Computed values

PBE+D3(BJ) gives orthorhombic B4N3P (space group Pmm2) (remark: without LO-TO splitting) a highest Γ-point phonon frequency of 1531 cm^-1.

LDA gives rhombohedral Cr2Te3 (chromium(III) telluride) (space group R-3) a formation enthalpy of -0.1 eV/atom.

In the lab, Ru (P63/mmc) shows a Young's modulus of 412 GPa (approximate). In the lab, Ru (hcp, P63/mmc) shows a shear modulus of 173 GPa (298 K, annealed). LDA gives face-centered cubic ruthenium an average DOS within approximately ±0.2 eV of the Fermi level of 1.029 states/eV per atom, a Fermi velocity averaged over the Fermi surface of 7.100 10⁵ m/s, a shear modulus (VRH average) of 207.2 GPa, an E_Hill of 521.9 GPa, a C11 of 542.9 GPa and a C12 of 271.3 GPa.

r2SCAN predicts that tetragonal CeZnCuO4 (space group I4mm) has an average DOS within approximately ±0.2 eV of the Fermi level of 0.130 states/eV per atom.

PBEsol gives monoclinic MoP2 (molybdenum diphosphide) (space group C2/m) a volume per atom of 14 A^3/atom.

PET-OMat-S (machine-learned potential) gives trigonal HfZrNbN3 (space group P-3m1) (+3% (0001) biaxial strain) an energy relative to the unstrained structure of 24.25 meV per atom and a mean biaxial stress (tension positive) of 11.26 GPa.

Experiment gives CuAs2O4 (P42/mbc) a volume of 14.65 Å³/atom (diffraction). CHGNet 0.3.0 (machine-learned potential) predicts that tetragonal CuAs2O4 (copper(II) metaarsenite) (space group P4_2/mbc) has a volume per atom of 16 A^3/atom.

revPBE+D3(BJ) gives trigonal GaAlN2 (space group P3m1) an orientationally averaged effective hole mass (harmonic average) of 0.687 m_0.

rev-vdW-DF2 predicts that trigonal SnHg2SeTe2 (space group P3m1) has an average DOS within approximately ±0.2 eV of the Fermi level of 0.282 states/eV per atom.

PBE+U gives orthorhombic PbBi2V2O9 (space group Cmc2_1) a volume per atom of 14 A^3/atom.

As measured, CrTe (P63/mmc) has a saturation moment per atom of 1.2 μB. MS2 predicts that NiAs-type chromium monotelluride has a magnetic moment per atom of 1.8 μB/atom.

PBE predicts that monoclinic VCrSe2 (space group C2/m) (+2% (001) biaxial strain) has a longest Se–neighbour distance in the first coordination sphere of 2.699 angstrom and an ε_⊥ (normal to the (001) plane) of -2.059 %.

SevenNet-0 (machine-learned potential) predicts that monoclinic TaSbO5 (space group Pm) (+0.8% (100) biaxial strain) (remark: doubtful) has an energy relative to the unstrained structure of 2.014 meV per atom and a mean biaxial stress (tension positive) of 2.860 GPa.

r2SCAN predicts that cubic Ta4AlTe4Se4 (space group F-43m) has a volume per atom of 25 A^3/atom.

PET-OMAD-S (machine-learned potential) gives trigonal In2AlPAs2 (space group P3m1) (remark: without LO-TO splitting) a highest Γ-point phonon frequency of 350 cm^-1.

PET-MAD-S 1.6 (machine-learned potential) predicts that orthorhombic Sc2In3AlN6 (space group Amm2) has a volume per atom of 12 A^3/atom.

PBEsol predicts that rhombohedral Ga2InN3 (space group R3) has an orientationally averaged effective hole mass (harmonic average) of 0.283 m_0.

SevenNet-0 (machine-learned potential) gives trigonal CoCuSbP (space group P3m1) a C11 of 157.2 GPa, a C12 of 103.4 GPa, a C13 of 92.07 GPa, a C33 of 162.0 GPa and a C44 of -44.62 GPa.

PBEsol predicts that orthorhombic HfTiW2O10 (space group Pmm2) has a formation enthalpy of -2.6 eV/atom.

Measurements on unstrained K2AgF4 (Cmce) find a volume of 17.95 Å³/atom (200 K, diffraction). r2SCAN gives tetragonal K2AgF4 (potassium tetrafluoroargentate(II)) (space group I4/mmm) (-0.75% (110) biaxial strain) a volume per atom of 17 A^3/atom.

PET-OMAD-S (machine-learned potential) predicts that orthorhombic La3Ge2N3O4 (space group Immm) has a volume per atom of 13 A^3/atom.

GW (G0W0 from PBEsol) predicts that cubic NaCsGeF6 (space group F-43m) has a computed energy gap of 10.3 eV.

PBEsol gives zirconium nickel tin half-Heusler (remark: without LO-TO splitting) a highest Γ-point phonon frequency of 231 cm^-1.

PBE predicts that Ba2ZrTiS6 (space group P-3m1) (-3.6% biaxial strain in the (11-20) plane) has a computed energy gap of 0.0 eV.

LDA predicts that trigonal MoZr2N3 (space group P-3m1) has a mass density of 8.140 g/cm³, an average distance from each atom to its closest neighbor of 2.204 angstrom, a lattice constant a of 3.163 angstrom, a c lattice constant of 7.544 angstrom and a mean distance between the molybdenum site and the 6 closest atoms of 2.174 angstrom.

PBEsol predicts that orthorhombic WO2 (tungsten dioxide) (space group Cmcm) has an average DOS within approximately ±0.4 eV of the Fermi level of 0.772 states/eV per atom.

PBE gives a freestanding sheet of WMoTe4 an average distance from each atom to its closest neighbor of 2.737 angstrom, an out-of-plane distance between the outermost atoms of 3.621 angstrom, a lattice constant a of 3.558 angstrom, a lattice constant b of 6.162 angstrom and a mean distance between the tellurium site and the 3 closest atoms of 2.738 angstrom.

PBE gives monoclinic Sn3Si4C5Ge2 (space group Cm) (3 GPa) a volume per atom of 15 A^3/atom.

r2SCAN gives monoclinic HfZr2N3 (space group Cm) (ε = +2.4% along [001], all other strain components zero) an average DOS within approximately ±0.4 eV of the Fermi level of 0.255 states/eV per atom, an energy relative to the unstrained structure of 8.774 meV per atom and a σ (uniaxial, tension positive) of 9.546 GPa.

As measured, Mn (I-43m) has a volume of 12.20 Å³/atom (diffraction). optB86b-vdW gives cubic Mn (manganese) (space group Im-3m) (remark: not the ground state) a volume per atom of 11 A^3/atom.

PET-OMat-S (machine-learned potential) gives tetragonal RuCoPdSi6 (space group I4mm) (+1.2% (110) biaxial strain) an energy relative to the unstrained structure of 1.823 meV per atom and a mean biaxial stress (tension positive) of 1.710 GPa.

rev-vdW-DF2 gives hexagonal WMoS4 (space group P-6m2) a volume per atom of 18 A^3/atom.